Simulation summary

We ran PBEsol+U on Ni5Gd (P6/mmm) and found that its density of states within about 0.4 eV of the Fermi level is 1.185 states/eV per atom, its spin polarisation near the Fermi level is 29.54 % and its largest spin moment on one atom is 6.943 μB.
We ran PBE+D3(BJ) on a neutral bismuth self-interstitial in β-BiI (C2/m) (calculated in a cell of 24 atoms) and found that its largest shift of a host atom is 1.465 Å.
We ran DFT-PBE on scheelite-type WBaO4 and found that its volume is 17.4 Å³/atom.
We ran DFT (r2SCAN) on the (001) rock-salt YS surface (5.5 Å thin film) and found that its work function is 2.57 eV.
When a neutral Ge-on-Si antisite in Ge6Si (C2/m) (56-atom cell) is calculated with DFT-PBE, the computed gap between filled and empty levels is 0.000 eV.
When Ge3SnSi2N8 (Pm) is calculated with DFT-PBE, the density is 4.741 g/cm³, the mean distance to the nearest neighbour is 1.802 Å, the lattice constant a is 8.052 Å, the lattice constant b is 3.097 Å, the lattice constant c is 8.140 Å and the β of the conventional cell is 119.4 °.
We ran LAK on the (010) ordered Sc0.5Al0.5N surface (C2/m) (4.5 Å thin film) and found that its ionization energy is 3.93 eV.
We ran PET-OMat-S (machine-learned potential) on a neutral interstitial hydrogen atom in ordered W0.25Mo0.75Te2 (Pmm2) (supercell size: 24 atoms, reference: pure elements) (remark: doubtful: it includes the strain energy of another functional's geometry) and found that its formation energy is 0.33 eV.
When the (100) surface of GeSi5 (Imm2) (5.8 Å film, hydrogen-capped) is calculated with DFT (r2SCAN), the electron affinity is 3.26 eV.
When the (110) SiO2 surface (C2221) (13.0 Å thin film) is calculated with DFT-PBE, the ionization energy is 6.32 eV. In the lab, SiO2 (amorphous) shows an ionisation energy of 9.4 eV.
When indium on the tungsten site in 3R-WS2 (R3m) (1/16 substitution) is calculated with PBE+D3(BJ), the substitution energy is 5.16 eV.
When a neutral missing oxygen atom (site 3 of 4) in ordered Mg0.5Zn0.5WO4 (P2) (supercell size: 24 atoms, reference: pure elements) is calculated with DFT-PBE, the formation energy is 5.87 eV.
When Ti3Co2PdGe3 (Amm2) is calculated with SevenNet-0 (machine-learned potential), the formation energy is -0.68 eV/atom.
We ran DFT-PBEsol on a (100)-oriented film of ordered Ti0.5Zr0.5 (~8 Å thick ({11-20} of the parent hexagonal lattice)) and found that its lattice constant a is 4.879 Å, its lattice constant b is 5.296 Å, its mean distance to the nearest neighbour is 2.842 Å and its height between the outermost atoms is 6.098 Å.
We ran HSE06@PBE on a (010)-oriented film of ZrO2 (~10 Å thick) and found that its ionization energy is 8.20 eV.
When a substitutional boron dopant in hexagonal diamond Si (1/36 substitution) is calculated with DFT (r2SCAN), the lattice constant a is 3.792 Å, the lattice constant c is 6.298 Å, the mean distance from the doped site to its 4 nearest neighbours is 2.077 Å and the change in volume per atom is -2.539 %.
When In substituting for Ni (site 1 of 2) in FeNi5Ga2N2 (I4/mmm) (20% In) is calculated with DFT-PBE, the density of states within about 0.4 eV of the Fermi level is 0.576 states/eV per atom, the spin polarisation near the Fermi level is -3.60 %, the net spin moment of the cell is 1.902 μB and the largest spin moment on one atom is 1.905 μB.
We ran PET-OMat-S (machine-learned potential) on aluminum on the niobium site in NbSnS4 (P3m1) (1/4 substitution) (remark: doubtful: it includes the strain energy of another functional's geometry) and found that its substitution energy is 0.33 eV.
We ran DFT-PBE on niobium on the tantalum site in TaSi3C4 (P3m1) (1/4 substitution) and found that its density of states within about 0.4 eV of the Fermi level is 0.235 states/eV per atom.
When the (100) rutile VO2 surface (P42/mnm) (4.5 Å thin film) is calculated with DFT-PBE, the density of states within about 0.2 eV of the Fermi level is 0.967 states/eV per atom.
When the (10-10) CrTiC2 surface (R-3m) (5.1 Å thin film) is calculated with DFT-PBEsol (remark: doubtful), the work function is 4.41 eV.
When a (11-20)-oriented film of B2NP (around 7 Å in thickness, indices relative to the ordered structure's axes, outermost P exchanged for As) is calculated with DFT-PBEsol, the mean distance to the nearest neighbour is 1.636 Å, the height between the outermost atoms is 6.941 Å and the distance from a replaced site to the nearest atom of the rest of the film is 2.007 Å.
When NiCsCl3 (P63/mmc) is calculated with DFT-PBE, the volume is 28.2 Å³/atom. When it is measured, the volume is 25.93 Å³/atom (100 K, diffraction).
We ran DFT-PBE on carbon on the nitrogen site (next to 3 Al and 1 Ta) in Ta3Al3N8 (R-3m) (1/16 substitution) and found that its net spin moment of the cell is 0.998 μB and its largest spin moment on one atom is 0.312 μB.
When gallium on the germanium site (site 5 of 5) in ordered Si0.5Ge2.5N4 (Pm) (1/10 substitution) is calculated with DFT-PBEsol (remark: doubtful), the net spin moment of the cell is 0.257 μB and the largest spin moment on one atom is 0.130 μB.
We ran WC on the (111) surface of L12 Ni3Pd (Pm-3m) (4.2 Å film) (remark: doubtful: it includes the strain energy of another functional's geometry) and found that its surface energy is 2.22 J/m2.
When bismuth on the tin site in SnAu5 (R32) (1/4 substitution) is calculated with PBE+D3(BJ) (remark: doubtful: it includes the strain energy of another functional's geometry), the substitution energy is 0.53 eV.
We ran DFT-PBEsol on Al4Ti (R-3m) and found that its density of states within about 0.2 eV of the Fermi level is 0.585 states/eV per atom.
When NiPdGeSi (Pmn21) is calculated with BLYP, the density of states within about 0.2 eV of the Fermi level is 0.295 states/eV per atom.
When ordered Al0.25In0.75N (Pm-3m) is calculated with PBE+D3 (remark: doubtful: the cell and its end members may not have kept one structure), the energy of mixing from AlN and InN in the Fm-3m structure is 209.4 meV/atom.
We ran DFT-PBEsol on the (11-20) VSiC2 surface (R3m) (4.6 Å thin film) and found that its mean distance to the nearest neighbour is 1.837 Å, its distance between the film's outermost nuclei is 3.173 Å and its shortest distance between two atoms is 1.801 Å.
We ran DFT-PBEsol on barium on the lanthanum site in Ir3LaB2 (P6/mmm) (16.7% Ba substitution) and found that its density of states within about 0.4 eV of the Fermi level is 0.366 states/eV per atom.